DFT results

[PBEsol] SrCuSe2 (Cmcm, No. 63), under biaxial strain of +2.4% in the (001) plane: calculated band gap = 0.0 eV
[HSE06] ScAgSe2 (R-3m, No. 166): calculated band gap = 1.9 eV
[HSE06+D3(BJ)] TaMo3S8 (Imm2, No. 44): calculated band gap = 0.0 eV
[GW (G₀W₀@PBEsol)] Ca2SnGeO6 (I4/m, No. 87), lattice parameters set to Ca2TiGeO6 values: calculated band gap = 4.9 eV
[B3PW91] HfZrN2O (I4mm, No. 107): calculated band gap = 3.2 eV
[PBEsol+D3] Ga2Al2Se3S (P3m1, No. 156), pressure: 3 GPa: calculated band gap = 0.6 eV
[TM] Ta2Co (I4/mcm, No. 140), under biaxial strain of -1% in the (110) plane: calculated band gap = 0.0 eV; vs experiment: unstrained Ta2Co (C16, I4/mcm): band gap = 0 eV (a metal, no gap)
[HSE06+D3(BJ)] ScSbSeTe2 (R3m): calculated band gap = 0.9 eV
[SG4] LaBi2 (Cmce, No. 64): calculated band gap = 0.0 eV
[HSE06] CSe2 (Pa-3, No. 205): calculated band gap = 3.2 eV
[r2SCAN] Sc6Zn5Si (Cmmm, No. 65): calculated band gap = 0.0 eV
[HSE06] NaZnPbSb (F-43m, No. 216): calculated band gap = 0.0 eV
[r2SCAN] HfZrMn4 (F-43m), spins parallel: calculated band gap = 0.0 eV
[LDA] Cu2HgSnSe2Te2 (P1, No. 1), 50% unlike-species pairs, P1 ordering: calculated band gap = 0.0 eV
[HISS] C3H6N8 (P-1, No. 2), under biaxial strain of -1% in the (001) plane: calculated band gap = 5.8 eV
[evGW0@r2SCAN] InSiO3 (P-31m, No. 162), [1-100] axis strained uniaxially by -2%: calculated band gap = 4.5 eV
[SCAN] Cd8SSe7 (P3m1, No. 156): calculated band gap = 1.0 eV
[HSE06] Cd2Zn2SeTe3 (P-4m2, No. 115): calculated band gap = 1.6 eV
[r2SCAN+rVV10] Ga7PAs6 (R3m, No. 160): calculated band gap = 1.1 eV
[HSE06] LiSnNO (Pmmn, No. 59): calculated band gap = 2.4 eV
[HSE06] RaCd2P2 (P-3m1, No. 164): calculated band gap = 1.2 eV
[PBEsol] B6N3As2Sb (Cm, No. 8): calculated band gap = 0.0 eV
[HSEsol] RbKC2 (Pmm2, No. 25): calculated band gap = 4.5 eV
[HSE06] Ti3Si (Pmmn, No. 59): calculated band gap = 0.0 eV
[HSE06] Ag2InGaSe4 (P-3m1): calculated band gap = 0.8 eV; vs experiment: AgGa0.5In0.5Se2 (alloy, I-42d): band gap = 1.4 eV (optical transmission edge)
[HSE06] MnZn3Te4 (R3m, No. 160), 120° spin spiral: calculated band gap = 2.4 eV
[optB88-vdW] SrAg2Si2 (I4/mmm, No. 139), under biaxial strain of +2% in the (001) plane: calculated band gap = 0.0 eV
[HSE06] Ti2PSb (P63/mmc), +2% uniaxial strain along [11-20]: calculated band gap = 0.0 eV
[HSEsol] W5Si3 (I4/mcm, No. 140), pressure: 12 GPa: calculated band gap = 0.0 eV; vs experiment: W5Si3 (I4/mcm) at ambient pressure: band gap = 0 eV (a metal, no gap)
[HSE06] Pt2Pd3Cu (P4/mmm, No. 123), [100] axis strained uniaxially by -0.8%: calculated band gap = 0.0 eV
[GW (G₀W₀@r2SCAN)] Ca2HfTiO6 (I4/m), +0.8% uniaxial strain along [100]: calculated band gap = 4.9 eV
[HSE06+D3] Ne (Im-3m), +3% biaxial strain in the (001) plane: calculated band gap = 14.7 eV; vs experiment: unstrained Ne (solid): band gap = 21.69 eV (ionization to conduction band bottom)